{"formula": "Y6BiSe4", "sg": "Cmcm", "case": "(130) surface", "xc": "r2SCAN", "E_vac − EF [eV]": 2.98}
{"formula": "CoGa4Al", "sg": "I4/mcm", "case": "(100) surface, no spin", "xc": "r2SCAN", "E_vac − EF [eV]": 4.32}
{"formula": "orthorhombic CaSc₄O₆", "sg": "No. 63", "case": "(001) face", "xc": "r2SCAN", "E_vac − EF [eV]": 2.88}
{"formula": "Ta3Sn", "sg": "Pm-3n", "case": "(210) surface", "xc": "r2SCAN", "E_vac − EF [eV]": 4.32}
{"formula": "face-centered cubic rhodium metal", "case": "(110) face", "xc": "r2SCAN", "E_vac − EF [eV]": 4.49, "lab value": "work function = 4.8 eV ((110) face)"}
{"formula": "half-Heusler LiAlSi", "case": "(110) face", "xc": "r2SCAN", "E_vac − EF [eV]": 3.89}
{"formula": "tetragonal Hf₂Zn", "sg": "No. 139", "case": "(103) face", "xc": "r2SCAN", "E_vac − EF [eV]": 4.36}
{"formula": "monoclinic MgPdAu₄", "sg": "No. 12", "case": "(010) face", "xc": "r2SCAN", "E_vac − EF [eV]": 4.94}
{"formula": "monoclinic MgPt₂Si₂", "sg": "No. 12", "case": "(11-2) face", "xc": "r2SCAN", "E_vac − EF [eV]": 4.31}
{"formula": "orthorhombic Ti₃MoRh", "sg": "No. 63", "case": "(010) face", "xc": "r2SCAN", "E_vac − EF [eV]": 3.62}
{"formula": "tetragonal Y₄BiTe₃", "sg": "No. 139", "case": "(100) face", "xc": "r2SCAN+rVV10", "E_vac − EF [eV]": 2.92}
{"formula": "orthorhombic Ti₂Ge₃", "sg": "No. 64", "case": "(150) face", "xc": "r2SCAN", "E_vac − EF [eV]": 4.32}
{"formula": "monoclinic Y₄Ni₃C₅", "sg": "No. 12", "case": "(001) face, without spin polarization", "xc": "r2SCAN", "E_vac − EF [eV]": 2.39}
{"formula": "tetragonal Fe₂Al₃", "sg": "No. 139", "case": "(001) face", "xc": "r2SCAN", "E_vac − EF [eV]": 3.28}
{"formula": "tetragonal Hf₂Co", "sg": "No. 140", "case": "(110) face", "xc": "r2SCAN", "E_vac − EF [eV]": 3.67}
{"formula": "NiAs-type MnSb", "sg": "P63/mmc", "case": "(20-21) surface", "xc": "r2SCAN", "E_vac − EF [eV]": 4.36}
{"formula": "hexagonal Hf₅CuSn₃", "sg": "No. 193", "case": "(10-10) face", "xc": "r2SCAN", "E_vac − EF [eV]": 4.36}
{"formula": "A15 trichromium silicide", "case": "(100) face, without spin polarization", "xc": "PBEsol", "E_vac − EF [eV]": 4.55, "lab value": "Cr3Si (phase not stated): work function = 3.23 eV (1400 K, thermionic emission)"}
{"formula": "tetragonal Zr₄MnCu", "sg": "No. 97", "case": "(332) face", "xc": "r2SCAN", "E_vac − EF [eV]": 3.79}
{"formula": "rhombohedral Ag₆MgF₁₂", "sg": "No. 148", "case": "(21-31) face", "xc": "r2SCAN", "E_vac − EF [eV]": 6.53}
{"formula": "tetragonal Ta₂Be", "sg": "No. 140", "case": "(111) face", "xc": "r2SCAN", "E_vac − EF [eV]": 4.16}
{"formula": "Pt2Bi3", "sg": "P63/mmc", "case": "(11-20) surface", "xc": "r2SCAN", "E_vac − EF [eV]": 4.20}
{"formula": "rhombohedral Fe₅Ge₂", "sg": "No. 166", "case": "(11-26) face", "xc": "r2SCAN+rVV10", "E_vac − EF [eV]": 4.50}
{"formula": "Co2NbGa", "sg": "Fm-3m", "case": "(211) surface", "xc": "r2SCAN", "E_vac − EF [eV]": 3.95}